According to CAM-B3LYP, Li2SiO3 (lithium metasilicate) in No. 36 (structure from r2SCAN relaxation) has a calculated least direct gap of 10.84 eV.

According to LC-ωPBE, beta-gallium(II) sulfide in No. 194 (r2SCAN+rVV10 optimized structure) has a calculated least direct gap of 7.61 eV. In the lab, GaS (P63/mmc) shows a smallest direct gap of 3.05 eV (hexagonal).

At the B3LYP level, orthorhombic calcium zirconate in No. 62 shows a calculated least direct gap of 5.93 eV.

According to PBE+D3, AlBr3 (aluminum bromide) in No. 14 has a calculated least direct gap of 3.92 eV.

At the HSEsol level, Nd4InSbS9 in No. 96 (remark: 4f levels left out) shows a calculated least direct gap of 3.00 eV.

According to HSEsol, beta-potassium hexafluoroaluminate has a calculated least direct gap of 8.85 eV.

At the HSE level, beta-strontium cyanamide shows a calculated least direct gap of 5.34 eV.

At the HSE06 with spin-orbit coupling level, 2H-tungsten diselenide in No. 194 (r2SCAN+rVV10 optimized structure) shows a calculated least direct gap of 1.68 eV. Experiment gives it a smallest direct gap of 1.69 eV (0 K, reflectance of the A exciton).

At the HSEsol level, orthorhombic lithium thioindate shows a calculated least direct gap of 3.32 eV. In experiments on it, the band gap is 3.56 eV (295 K, optical transmittance).

At the r2SCAN+D4 level, ferroelectric sodium nitrite shows a calculated least direct gap of 3.02 eV. In the lab, NaNO2 (Imm2) shows an optical gap of 3.22 eV (77 K, optical absorption onset).

According to r2SCANh, Cs2ZnGe3S8 in No. 14 (r2SCAN+rVV10 optimized structure) (remark: it relaxed far from the starting structure) has a calculated least direct gap of 3.17 eV.

According to HSE, K2WO4 (potassium tungstate) in No. 12 has a calculated least direct gap of 6.31 eV.